First-principles data

Q: What does SevenNet-l3i5 (machine-learned potential) give for a neutral Cs vacancy in Cs2BiF6 (space group P-3m1) (27-atom cell, from the pure elements)?
A: The formation energy is 4.9 eV.

Q: What does DFT (PBEsol) give for monoclinic MnRh3Pt (space group P21/m) (remark: not the ground state)?
A: The net magnetization is 0.5 Bohr magnetons per atom.

Task: estimate the hybrid DFT (HSE06) result for rhombohedral Cu4Al3(11-20) surface (space group R3m) (4.1 Å thick layer).
Answer: workfunction 4.4 eV

Task: estimate the DFT (PBEsol) result for a vanadium substitutional on Ti in Ti2ZnN MAX phase (1 of 16 replaced).
Answer: energy of substitution 0.7 eV

Q: What does r2SCAN+SOC give for orthorhombic TaW5Mo(100) surface (space group Fmm2) (7.9 Å thick layer)?
A: The workfunction is 4.2 eV.

Task: estimate the HSE06+D3(BJ) result for a 2D slab of monoclinic ordered Hf0.6Ti0.4S2 (space group C2/m) (N = 2 layers).
Answer: calculated minimum vertical band gap 1.337 eV

Task: estimate the DFT (r2SCAN) result for CaPb3Ag4Bi4 (space group Cm) (remark: doubtful: it includes the strain energy of another functional's geometry).
Answer: E_f -0.1 eV/atom

Task: estimate the DD-RSH-CAM result for tetragonal Lu2Si2O7 (space group P43212).
Answer: calculated VBM–CBM gap 9.0 eV
As measured, Lu2Si2O7 (C2/m) has an optical gap of 7.15 eV (10 K, exciton peak in synchrotron VUV luminescence excitation).